Compound & Space group & Theory & Result & lab value \\
\hline
monoclinic europium trihydroxide (Eu(OH)$_{3}$) & P2$_{1}$/m, monoclinic & r2SCAN+rVV10 & largest atomic moment 5.95 μB; magnetisation 0.00 T; lead of parallel spins over the best other order -2 meV per magnetic atom & - \\
Ca7SiSb2O2 & I4/mmm & r2SCAN+rVV10 & calculated band gap 0.61 eV & - \\
Ca3Ti2Ir2O12 & Pm & r2SCAN+rVV10 & magnetic moment 0.00 μB per atom & - \\
tetragonal Cu$_{4}$TiS$_{4}$ & I$\bar{4}$2m, tetragonal & DFT-HSE06 & formation energy -0.76 eV per atom & - \\
orthorhombic ZnAlPSe & Pmc2$_{1}$, orthorhombic & a fit to the RPA's screening (on r2SCAN's bands) & inverse range of the screening 1.21 Å⁻¹ & - \\
monoclinic Ca$_{2}$MnTaO$_{6}$ & P2$_{1}$/m, monoclinic & DFT-r2SCAN & magnetic moment 0.00 μB per atom & - \\
orthorhombic Th$_{3}$Pd$_{2}$Ga$_{9}$ & Immm, orthorhombic & DFT-r2SCAN & formation energy -0.64 eV per atom & - \\
hexagonal EuZnIn & P6$_{3}$/mmc, hexagonal & DFT-r2SCAN & largest atomic moment 6.86 μB; magnetisation 1.10 T; size of the spin polarisation at Fermi level 48 %; lead of parallel spins over the best other order 6 meV per magnetic atom & EuZnIn (alloy, Imma): saturation moment per atom = 2.333 μB (in a saturating field, 5 K, magnetisation) \\